Calculated properties

formula & space group & measured & functional & r2SCAN gap with the coupling [eV] \\
\hline
triclinic C$_{22}$H$_{28}$I$_{4}$N$_{4}$O$_{2}$PtS$_{2}$ & P$\bar{1}$ & - & r²SCAN with spin–orbit coupling & 1.59 \\
tetragonal WMgSr$_{2}$O$_{6}$ & - & optical gap 3.6 eV (at room temperature, from the onset of optical absorption) & r²SCAN with spin–orbit coupling & 3.43 \\
monoclinic C$_{3}$H$_{3}$O$_{3}$N$_{3}$ & C2/c & - & r²SCAN with spin–orbit coupling & 5.26 \\
tetragonal GaAsO$_{4}$ & I$\bar{4}$ & - & r²SCAN with spin–orbit coupling & 4.44 \\
Rb2SiSe4 & C2/m & - & r²SCAN with spin–orbit coupling & 2.06 \\
triclinic C$_{12}$H$_{14}$O$_{2}$ & P$\bar{1}$ & - & r²SCAN with spin–orbit coupling & 2.48 \\
trigonal Mg$_{2}$SrSb$_{2}$ & P$\bar{3}$m1 & - & r²SCAN with spin–orbit coupling & 1.13 \\
triclinic C$_{13}$H$_{13}$FO$_{4}$S & P$\bar{1}$ & - & r²SCAN with spin–orbit coupling & 3.54 \\
monoclinic InLuI$_{6}$ & C2 & - & r²SCAN with spin–orbit coupling & 1.61 \\
monoclinic InMgKAs$_{2}$ & C2/m & - & r²SCAN with spin–orbit coupling & 0.96 \\
LiAc(CN2)2 & P21/m & - & r²SCAN with spin–orbit coupling & 3.72 \\
monoclinic LiIrS$_{2}$O$_{8}$ & C2/m & - & r²SCAN with spin–orbit coupling & 2.13 \\
PbBi6PtI12 & R-3 & - & r²SCAN with spin–orbit coupling & 0.73 \\
In2SiTe & I-42d & - & r²SCAN with spin–orbit coupling & 0.73 \\
monoclinic Bi$_{2}$IrCoHf$_{2}$ & Pm & - & r²SCAN with spin–orbit coupling & 0.46 \\
monoclinic AgBa$_{2}$P$_{2}$ & C2/m & - & r²SCAN with spin–orbit coupling & 0.13 \\